Simulation summary

r2SCAN+rVV10 run on SrAlSiN3 (P21) finished: ρ = 4.21 g/cm3, energy relative to competing phases = 1 meV/atom, cohesive energy (E_coh) = 5.68 eV/atom; vs measured: SrAlSiN3 (orthorhombic, Cmc21): density = 4.145 g/cm³ (calculated from X-ray cell)
r²SCAN run on zincblende InP (311) (remark: may be polar) finished: surface energy γ = 0.90 J/m2; vs measured: InP (F-43m): surface energy = 0.86 J/m² (single crystal, (110) face, indentation bend fracture)
r²SCAN run on MnCoAl5 (Cmcm) finished: shear modulus = 79 GPa, elastic modulus = 193 GPa
r²SCAN run on Al2IrO6 (P42/mnm) finished: ρ = 6.67 g/cm3, energy relative to competing phases = 42 meV/atom, cohesive energy (E_coh) = 5.62 eV/atom, DOS at EF = 0.13 per eV per atom
OFR2 run on Fe4AlGe (P3m1) finished: atomic volume = 11.3 Å³ per atom
r²SCAN run on BaPtSi3 (I4mm) finished: magnetization M = 0.00 Bohr magnetons per atom
r2SCAN+DMFT at 600 K with a fixed double counting run on Ca2CuNiN2 (Pmmm), double counting: fixed, bands: r2scan, kelvin: 600 finished: spectral weight on magnetic ions normalised to the total at the poorer edge of the DMFT energy gap, assigned 0 if there is no gap or a broad band sets it = 0.00 %
r2SCAN+rVV10 run on Hg2CdTeS2 (Cmc21) finished: ρ = 6.92 g/cm3, energy relative to competing phases = 69 meV/atom, cohesive energy (E_coh) = 2.24 eV/atom
r²SCAN run on HgAs2O6 (10-10) (P-31m) finished: surface energy γ = 0.77 J/m2
r²SCAN run on ZrCuIn (F-43m) finished: magnetization M = 0.00 Bohr magnetons per atom
r2SCAN+rVV10 run on geversite (PtSb2) finished: formation enthalpy = -0.53 eV/atom; vs measured: formation enthalpy = -161 kJ/mol (at 298 K, by direct synthesis calorimetry)
r²SCAN run on Ba2CeTa2N6 (I4/mmm) finished: magnetization M = 0.00 Bohr magnetons per atom